Computed values

[WC] NbWGe4(100) surface [C2/m, monoclinic], 12.5-Å-thick slab: calculated band gap = 0.00 eV
[HSE06+D3(BJ)] Zn2In4Se5S3 [Pm, monoclinic]: calculated band gap = 0.83 eV
[HSEsol] AuGaBrI3 [P1, triclinic], two-dimensional crystal, 2L: calculated band gap = 2.79 eV
[HSE06 hybrid DFT] Li4Hf3TiRh4Pb4 [P-43m, cubic]: calculated band gap = 1.55 eV
[rVV10] TaSn3S2Se6 [P2/m, monoclinic]: calculated band gap = 0.00 eV
[HSE06 hybrid DFT] Mg4LaCePtCu [Amm2, orthorhombic]: calculated band gap = 0.00 eV
[HSE06 hybrid DFT] TiVGe(001) surface [I4/mmm, tetragonal], 6.9-Å-thick slab: calculated band gap = 0.00 eV
[DFT (PBEsol)] AuGaSe2(010) surface [Pna21, orthorhombic], 4.3-Å-thick slab: calculated band gap = 1.74 eV
[HSE06 hybrid DFT] Pt2Ag3 [I4/mmm]: calculated band gap = 0.00 eV
[r2SCAN meta-GGA] Hf6MoAl(100) surface [I4/mmm, tetragonal], 11.3-Å-thick slab: calculated band gap = 0.00 eV
[HSE06 hybrid DFT] Au2AgZn, thin (110)-oriented layer, roughly 10 Å in thickness, outermost Ag sites occupied by Cu: calculated band gap = 0.00 eV
[evGW0@r2SCAN] In3P2As [C2], (100) surface, 6.3 Å film: calculated band gap = 1.82 eV
[HSE06 hybrid DFT] BaPtSn3 [Fmm2, orthorhombic]: calculated band gap = 0.00 eV
[HSE12s] ZrTiNbN3(010) surface [C2/c, monoclinic], 14.0-Å-thick slab: calculated band gap = 0.00 eV
[DFT (PBEsol)] Sr2CuOsO6 [I4/m]: calculated band gap = 0.00 eV
[v2-sregTM] La2Pd2Sn, (100) film, about 12 Å thick (on the ordered crystal's own axes): calculated band gap = 0.00 eV
[HISS+SOC] HfNb2Si2 [P4/mbm], (100) surface, 6.8 Å film: calculated band gap = 0.00 eV
[HSE06 hybrid DFT] Rh3PtAl4 [Pmmm]: calculated band gap = 0.00 eV
[r2SCAN meta-GGA] YLuBiSbO8 [C2, monoclinic]: calculated band gap = 1.60 eV
[vdW-DF-C09] AgCu(100) surface [P4/nmm, tetragonal], 8.5-Å-thick slab: calculated band gap = 0.00 eV
[N12] Fe3Ni5(11-20) surface [R3m, rhombohedral], 4.9-Å-thick slab: calculated band gap = 0.00 eV
[HSEsol+SOC] CaY2Cu [P4/mmm]: calculated band gap = 0.00 eV
[r2SCAN meta-GGA] NiAs-type magnesium telluride [P63/mmc, hexagonal]: calculated band gap = 1.40 eV [experimental value: MgTe (zincblende, F-43m): band gap = 3.4 eV (direct, low temperature)]
[r2SCAN meta-GGA] Rb2TeBr6 [I4/m], (101) surface, 12.4 Å film: calculated band gap = 2.37 eV [experimental value: bulk Rb2TeBr6 (Fm-3m): optical gap = 2.07 eV (powder, UV-visible absorption edge)]
[DFT (PBEsol)] YAgSi(001) surface [Pnma, orthorhombic], 11.9-Å-thick slab: calculated band gap = 0.00 eV
[DFT-LDA] In2Al2AsSb3 [P3m1], (11-20) surface, 6.6 Å film: calculated band gap = 0.68 eV
[HSE06 hybrid DFT] BaWN3 [C2/m]: calculated band gap = 2.12 eV
[HSE06 hybrid DFT] hcp Au [P63/mmc], (11-20) surface, 7.1 Å film: calculated band gap = 0.00 eV [experimental value: bulk Au (Fm-3m): band gap = 0 eV (a metal, no gap)]
[HSE06 hybrid DFT] SrAu2Sn2(100) surface [P21/m, monoclinic], 9.5-Å-thick slab: calculated band gap = 0.00 eV
[r2SCAN meta-GGA] MgAu4Zn2Al(10-10) surface [R-3m, rhombohedral], 5.2-Å-thick slab: calculated band gap = 0.00 eV
[HISS] TaMo6(100) surface [I4/mmm, tetragonal], 6.3-Å-thick slab: calculated band gap = 0.00 eV
[HSE06 hybrid DFT] CsCdTlCl6 [P312, trigonal]: calculated band gap = 3.75 eV